Task: estimate the r2SCAN result for Ca<sub>6</sub>MnO<sub>7</sub>(OH) (space group No. 107).
Answer: formation energy per atom -2.9 eV per atom

Task: estimate the r2SCAN result for Lu2MgS4 (space group Fd-3m).
Answer: formation energy per atom -2.2 eV per atom

Q: What does r²SCAN+rVV10 give for chalcopyrite MgGeP<sub>2</sub>?
A: The formation energy per atom is -0.4 eV per atom.

Q: What does r2SCAN give for Hf<sub>5</sub>ZrON<sub>4</sub> (space group No. 8)?
A: The formation energy per atom is -1.9 eV per atom.

Q: What does r2SCAN give for sodium bromide (NaBr) (space group No. 194)?
A: The formation energy per atom is -1.8 eV per atom.
In experiments on NaBr (Fm-3m), the formation enthalpy is -361 kJ/mol (compiled standard enthalpy).

Q: What does r2SCAN give for the Ca-Mg-Pd compound CaMgPd (space group No. 62)?
A: The formation energy per atom is -0.6 eV per atom.

Q: What does r²SCAN+D4 give for the Cu-Zn compound Cu<sub>2</sub>Zn (space group No. 164)?
A: The formation energy per atom is 0.0 eV per atom.

Q: What does r2SCAN give for Tm<sub>2</sub>Be<sub>2</sub>GeO<sub>7</sub> (space group No. 113)?
A: The formation energy per atom is -3.1 eV per atom.

Q: What does r2SCAN give for the Li-Pd-Ga compound Li<sub>2</sub>PdGa (space group No. 216)?
A: The formation energy per atom is -0.5 eV per atom.

Q: What does HSEsol give for magnesium mercury zinc telluride (Mg<sub>23</sub>HgZn<sub>8</sub>Te<sub>32</sub>) (space group No. 111)?
A: The formation energy per atom is -0.9 eV per atom.

Q: What does r2SCAN give for ZrTi<sub>5</sub>ON<sub>5</sub> (space group No. 8) (spin polarisation off)?
A: The formation energy per atom is -2.0 eV per atom.

Task: estimate the r2SCAN result for lithium yttrium sulfide (Li<sub>5</sub>YS<sub>4</sub>) (space group No. 10).
Answer: formation energy per atom -1.7 eV per atom